GGA-PBEsol predicts that V₂RuPt₃Si₄ (space group P4̄m2, no. 115) (at p = 15 GPa) has a density of states within about 0.2 eV of the Fermi level of 0.581 states/eV per atom, a spin polarisation near the Fermi level of 58.73 % and a largest spin moment on one atom of 0.705 μB. HSE06+D3(BJ) predicts that MoS2 (space group P-6m2) has a calculated band gap of 1.8 eV. HSE predicts that CdHgSe2 (space group R-3m) (remark: doubtful: it includes the strain energy of another functional's geometry) has an energy relative to the P4/mmm order of 19.54 meV/atom. PBEsol+DMFT gives ScTi2InN (space group P4/mmm) a calculated band gap of 0.0 eV. optPBE-vdW predicts that Y₆RuO₁₂ (space group R3̄, no. 148) has a net magnetic moment of 0.1 μB/atom. r²SCAN+D3(BJ) gives Ti2HfS4Se2 (space group Cm) (at 2 GPa) a calculated smallest direct gap of 0.384 eV. GGA-PBEsol gives Ti₂CoPd (space group P4/mmm, no. 123) a bulk modulus of 183 GPa. PET-OMat-S (machine-learned potential) predicts that Y₂Mn₂Ga₂B (space group C2/m, no. 12) (remark: without LO-TO splitting) has a highest zone-center phonon frequency of 553 cm-1. HLE17 predicts that Ir₃Co₄Rh (space group P4mm, no. 99) (at p = 6 GPa) has a calculated band gap of 0.0 eV. HSEsol gives UAuSb₂ (space group P4/nmm, no. 129) (ε_biax = +3% in the (001) plane) (remark: doubtful: the result may have an error that comes from the set-up or the analysis) a largest spin moment on one atom of 2.266 μB. HSE gives C15Bi2O15W3 (space group P-1) (at 2 GPa) a calculated smallest direct gap of 2.696 eV. r²SCANh predicts that MgGa₂SnN₄ (space group Amm2, no. 38) (remark: doubtful: the k-mesh, or the interpolation on it, may be too coarse) has a reflectance at 589 nm of 17.89 %, a refractive index at 589 nm of 2.449 and an extinction coefficient at 589 nm of 0.188. r²SCAN+rVV10 gives LiSnAs (space group R3̄m, no. 166) a lattice constant a of 4.201 Å, a lattice constant c of 25.84 Å, a density of 5.061 g/cm³ and a mean distance to the nearest neighbour of 2.673 Å. r²SCAN gives PuSb (space group Fm-3m) (+1.5% biaxial strain in the (001) plane) a density of states within about 0.2 eV of the Fermi level of 1.337 states/eV per atom, a mean Fermi velocity of 1.528 10⁵ m/s, a spin polarisation near the Fermi level of 98.01 %, a largest spin moment on one atom of 4.944 μB, an energy relative to the unstrained cell of -18.26 meV/atom and a mean in-plane stress, positive in tension of 2.011 GPa. Experiment gives PuSb (Fm-3m) an ordered moment of 0.75 μB (for Pu, at a low temperature, by neutron diffraction, on a single crystal). rVV10 predicts that Ge₂H₂Cl₄ (space group P2₁/c, no. 14) has a volume of 23 Å³/atom. r²SCAN predicts that Cd₄MgSe₅ (space group I4̄, no. 82) has a calculated smallest direct gap of 1.459 eV.